Simulation summary

| Compound | Symmetry | experimental value | Theory | Result |
|---|---|---|---|---|
| rhombohedral Y8Ge3CTe4 | No. 166 | - | HSE06 | calculated band gap 0.00 eV |
| monoclinic Cs6H3IBr2 | No. 12 | - | r2SCAN+rVV10 | volume 40.3 Å³ per atom |
| cubic NaNiH3 | No. 221 | bulk modulus 69.9 GPa (powder, 295 K, in situ synchrotron XRD on decompression) | r²SCAN | gap slope with pressure -37.9 meV/GPa; calculated gap slope with log volume 2.97 eV; calculated least direct gap slope with log volume 1.68 eV; log moment slope with log volume 1.07; hydrostatic bulk modulus 78.4 GPa |
| orthorhombic TiNbSn | No. 63 | - | r²SCAN | volume 18.7 Å³ per atom |
| C15 PuCo2 | No. 227 | volume 14.55 Å³/atom (diffraction) | r²SCAN | volume 15.2 Å³ per atom |
| monoclinic Sr2HfSnO6 | No. 14 | - | r2SCAN shifted to the HSE06 gap | refractive index at long wavelengths 1.92; electronic permittivity 3.70; refractive index at 589 nm 1.95; birefringence at long wavelengths 0.009; birefringence at 589 nm 0.009; Abbe number 46 |
| orthorhombic Y3ZrN4 | No. 65 | - | r²SCAN | plasma frequency 4.87 eV; rms Fermi velocity 9.20 ×10⁵ m/s; resistivity times mean free path 19.2 ×10⁻¹⁶ Ω m²; lowest plasma frequency 4.67 eV; highest plasma frequency 5.02 eV; resistivity times mean free path along best axis 18.3 ×10⁻¹⁶ Ω m² |
| CdZnF4 | I41/a | - | r²SCAN | hole mass (in the ab plane) 6.8 m_e; hole mass (along c) 12 m_e |
| Ca2CuZn4Si3 | P-4m2 | - | r²SCAN | states at the Fermi level per eV per atom of its element (Ca 3d) 0.27; states at the Fermi level per eV per atom of its element (Cu 3d) 0.080; states at the Fermi level per eV per atom of its element (Zn 3d) 0.012; states at the Fermi level per eV per atom of its element (Si 3p) 0.30 |
| Ir6Zn5Sn | Immm | - | r²SCAN | nearest neighbours (Ir–Zn) 2.59 Å; nearest neighbours (Ir–Sn) 2.67 Å |
| hexagonal Ti2MnCo3 | No. 194 | - | r²SCAN | Curie temperature 726 K; mean field temperature 973 K; Curie Weiss temperature 917 K; magnon bandwidth 806 meV |
| Ca2ThPuN4 | P2/m | - | r²SCAN | electron effective mass 13.00 electron masses |